antimony telluride in R-3m by PBE+D3(BJ) → enthalpy of formation -0.13 eV/atom [experiment: formation enthalpy = -56.5 kJ/mol, or -0.117 eV/atom (rhombohedral, 298 K)]
cadmium manganite in I41/a by DFT (PBEsol) (remark: not the ground state) → net spin moment 1.14 μB/atom
GaInO6Sc2 in R3, biaxially strained by +2% in the (11-20) plane, cell otherwise fixed by DFT (PBEsol) → average nearest-neighbor distance 2.036 angstrom, distance from oxygen to the closest atom in its first coordination shell 1.975 angstrom, first-shell O bond distance (max.) 2.293 angstrom
Cd2Mg6S5Se3 in P3m1 by mBJ → calculated bandgap 2.65 eV
MgCdTe2 in P3m1 by DFT (PBEsol) → theoretical density 4.841 g cm⁻³, average nearest-neighbor distance 2.791 angstrom, lattice parameter a 4.565 angstrom, unit cell dimension c 7.449 angstrom, ⟨d⟩ from the Cd site to its 4 NNs 2.804 angstrom
GeSb2Se2Te2 in I-4m2 by PET-MAD-S 1.6 (machine-learned potential) → lowest q = 0 optical phonon frequency ν_opt (minus sign if imaginary) -151.1 cm⁻¹
CaCl2H2K2 in P4/mmm by PBE+D3(BJ) (remark: without LO-TO splitting) → highest phonon wavenumber at q = 0 (without LO–TO splitting) 1229 cm⁻¹
AsPSnZn in R3m by PET-OMat-S (machine-learned potential) → volume per atom 24.8 Å³/atom
Au3Hf2In3 in Amm2 by RPBE → volume per atom 21.0 Å³/atom
In2AlP2Sb in P3m1 by SCAN (remark: doubtful: it includes the strain energy of another functional's geometry) → enthalpy of formation -0.32 eV/atom
Y2O3 in R-3c, at 2 GPa by MACE-MPA-0 (machine-learned potential) → volume per atom 14.7 Å³/atom [experiment: Y2O3 (Ia-3) at ambient pressure: volume = 14.91 Å³/atom (diffraction)]
FeNi2Pt in P4mm by vdW-DF → density of states within about 0.2 eV of the Fermi energy 1.169 states/eV per atom, ⟨v_F⟩ 2.924 10⁵ m/s, degree of spin polarisation around E_F -64.81 %, highest spin moment of any atom 2.780 Bohr magnetons
Ba2Hf3O9Pb in P4/mmm by DFT (PBEsol) (remark: doubtful) → directional harmonic mean hole mass ⟨1/m_h*⟩⁻¹ 1.716 m_0
Al2Ca in P6/mmm, P6/mmm starting geometry by rSCAN → calculated bandgap 0.00 eV
HfTi3O8 in P-4m2 by DFT (r2SCAN) → volume per atom 10.1 Å³/atom
magnesium carbonate in Pnma by PBEsol+D3 (remark: doubtful) → directional harmonic mean hole mass ⟨1/m_h*⟩⁻¹ 4.787 m_0
O6PbSrTi2 in P4/mmm, under biaxial strain of -1.2% in the (001) plane by hybrid DFT (HSE06) → calculated lowest direct bandgap 3.301 eV
CoCu in P3m1, keeping the CoAl lattice by DFT (PBEsol) → density of states within about 0.2 eV of the Fermi energy 0.681 states/eV per atom, ⟨v_F⟩ 3.956 10⁵ m/s, degree of spin polarisation around E_F -50.25 %, highest spin moment of any atom 1.731 Bohr magnetons, directionally averaged bare plasma frequency 6.000 eV, in-plane Drude plasma frequency 6.274 eV
CoNi3Si8 in C2/m, under biaxial strain of +2% in the (100) plane by vdW-DF-C09 → volume per atom 13.5 Å³/atom
ε-GaTe in P-6m2 by rev-vdW-DF2 → enthalpy of formation -0.32 eV/atom [experiment: GaTe (C2/m): formation enthalpy = -78.8 kJ/mol (298 K, calorimetry)]
lithium bismuthate in R-3c by DFT (r2SCAN) → calculated lowest direct bandgap 1.167 eV [experiment: LiBiO3 (Pccn): optical gap = 1.8 eV (diffuse reflectance)]
3C-barium ruthenate, under 2 GPa by DFT (PBE) (remark: doubtful) → net spin moment 0.27 μB/atom [experiment: BaRuO3 (3C cubic perovskite, Pm-3m) at ambient pressure: saturation moment per atom = 0.16 μB]
BaO6PbZr2 in Pmm2 by HSE06@PBE → calculated bandgap 4.95 eV
cubic rubidium hexafluorosilicate in Fm-3m by DFT (r2SCAN) → low-frequency dielectric constant 4.7